At the DFT-PBE level, HfZrO4 (HZO) (space group #164) (under +4.5% shear between [1-100] and [11-20]) shows a calculated electronic band gap of 4.0 eV.
At the r2SCAN+rVV10 level, NiPSe3 (space group R3) (+0.75% biaxial strain in the (0001) plane) shows a hole conductivity effective mass (directional harmonic mean) of 1.201 m₀, a maximum site-projected spin moment of 1.298 μB, an elastic strain energy of 1.118 meV/atom and a mean in-plane stress (negative in compression) of 1.182 GPa.
At the CHGNet 0.3.0 (machine-learned potential) level, WTiO4 (space group #65) (remark: doubtful: it relaxed to a cell whose proportions differ from the given one's by over 8%) shows a lowest Γ-point phonon frequency excluding acoustic modes (imaginary reported as negative) of -238.3 cm⁻¹.
At the DFT (r2SCAN) level, ZrW5N6 (space group #12) (remark: doubtful: it includes the strain energy of another functional's geometry) shows a formation enthalpy of -0.3 eV/atom.
According to DFT-PBEsol, SnSiGe2 (space group Pmm2) has a formation enthalpy of 0.1 eV/atom.
According to DFT (r2SCAN), Ta4VCN4 (space group Cm) (+1.5% uniaxial strain along [001]) has a lattice constant a of 12.38 Å, a length of lattice vector b of 2.924 Å, a length of lattice vector c of 5.904 Å, a volumetric mass density of 13.16 g/cm^3, a mean distance to the closest neighbouring atom of 2.178 Å and a minimum first-shell distance around C of 2.177 Å.
At the GW (G₀W₀@PBE) level, 4H-silicon carbide (space group #186) shows a calculated electronic band gap of 3.1 eV. In experiments on it, the band gap is 3.26 eV (4H, 300 K).
According to DFT-PBE, AlTaO4 (aluminum tantalate) (space group #12) (-0.75% isotropic strain within the (001) plane) has a lattice constant a of 12.17 Å, a length of lattice vector b of 3.783 Å, a length of lattice vector c of 6.540 Å, a volumetric mass density of 6.290 g/cm^3, a mean distance to the closest neighbouring atom of 1.873 Å and a minimum first-shell distance around O of 1.822 Å. Experimentally, AlTaO4 (C2/m) has a = 12.135, b = 3.776, c = 6.449 Å (database entry for the structure in Z. Anorg. Allg. Chem. 596, on the paper's own axes). Experimentally, unstrained AlTaO4 (alumotantite, Pbcn) has a density of 7.47 g/cm³.
According to r2SCAN+rVV10, Pt6GeSi2 (space group #157) (+0.75% isotropic strain within the (0001) plane) has a volume per atom of 15 Å3/atom.
At the SevenNet-l3i5 (machine-learned potential) level, Al3SbAs2O12 (space group #5) shows a lowest Γ-point phonon frequency excluding acoustic modes (imaginary reported as negative) of 42.15 cm⁻¹.
According to r2SCAN+rVV10, Be12V (space group #139) has a total magnetic moment per atom of 0.0 Bohr magnetons per atom.
At the B3LYP level, ReO3-type tungsten trioxide ([110] axis strained by -3%, remaining dimensions unchanged) shows a calculated electronic band gap of 2.0 eV. As measured, unstrained WO3 (P21/c) has a band gap of 2.8 eV (approximate).
According to DFT-PBEsol, Cd3MgSn2O8 (space group #6) has a minimum first-shell distance around Cd of 2.221 Å and a maximum distance from Cd to its first-shell neighbors of 2.516 Å.
According to MACE-MPA-0 (machine-learned potential), PtNi3Ge4 (space group #6) (+1.5% isotropic strain within the (100) plane) has a volume per atom of 15 Å3/atom.
According to DFT-PBEsol, stannite-type copper zinc germanium sulfide (pressurized to 4 GPa) has an electron band mass of 0.14 m₀.
According to DFT-PBE, Fe8Co7Pd (space group P4/mmm) has a volume per atom of 12 Å3/atom.
At the GW (G₀W₀@PBE) level, BaSrHf2O6 (space group #123) shows a calculated electronic band gap of 5.1 eV.
According to DFT (r2SCAN), In5GaAs6 (space group #157) has a Debye temperature from elastic constants of 259.2 K.
According to DFT-PBEsol, InGa2P3 (space group #146) has a formation enthalpy of -0.3 eV/atom.
At the DFT (r2SCAN) level, cubic magnesium silicide shows a calculated smallest valence-to-conduction band gap at the same k-point of 2.482 eV. When Mg2Si (Fm-3m) is measured, the smallest direct gap is 2.17 eV.
According to PET-OMAD-S (machine-learned potential), Cd2SeTe (space group #156) (pressurized to 8 GPa) (remark: without LO-TO splitting) has a highest optical phonon frequency at Γ of 219 cm⁻¹.
According to BLYP, LiFePO4 (space group Pnma) (remark: not the ground state) has a total magnetic moment per atom of 0.6 Bohr magnetons per atom. When it is measured, the saturation moment per atom is 0.6286 μB (orthorhombic olivine, single crystal, in a saturating field, 5 K, pulsed-field magnetization).
According to PET-OMAD-S (machine-learned potential), CsNaCl2 (space group #166) has a lowest Γ-point phonon frequency excluding acoustic modes (imaginary reported as negative) of 74.53 cm⁻¹.
At the DFT (LDA) level, CoMoS2Se2 (space group Cm) shows a near-Fermi-level density of states (DOS, window half-width ≈ 0.2 eV) of 0.623 states/eV per atom.
According to DFT-PBE, wurtzite CdTe (space group P63mc) (-2% biaxial strain in the (0001) plane) (remark: doubtful) has a static εr of 12. Experimentally, unstrained CdTe (zincblende, F-43m) has a static permittivity of 10.2 (300 K).
At the DFT (LDA) level, WAl (space group #67) shows a volumetric mass density of 11.50 g/cm^3, a mean distance to the closest neighbouring atom of 2.651 Å, a lattice constant a of 3.169 Å, a length of lattice vector b of 4.386 Å, a length of lattice vector c of 8.761 Å and an average distance from the Al site to its 14 nearest neighbors of 2.898 Å.
At the MACE-MPA-0 (machine-learned potential) level, SrCaCd4Sb4 (space group #164) (+1% isotropic strain within the (0001) plane) shows an elastic strain energy of 1.462 meV/atom and a mean in-plane stress (negative in compression) of 0.761 GPa.
At the DFT-PBE level, wurtzite aluminum antimonide (+1% isotropic strain within the (10-10) plane) shows a calculated electronic band gap of 0.9 eV. In the lab, unstrained AlSb (zincblende, F-43m) shows a band gap of 1.58 eV (300 K).
At the PBE+D3(BJ) level, AlBN2 (space group #187) shows a volume per atom of 11 Å3/atom.
At the rev-vdW-DF2 level, SbBN2 (space group #187) shows a volume per atom of 16 Å3/atom.
According to DFT (LDA), In2PI (space group #187) (pressurized to 2 GPa) has a calculated electronic band gap of 0.0 eV.
At the DFT-PBE level, ZrNiSi4 (space group #166) (in the TiNiSi4 lattice) shows a near-Fermi-level density of states (DOS, window half-width ≈ 0.2 eV) of 0.239 states/eV per atom.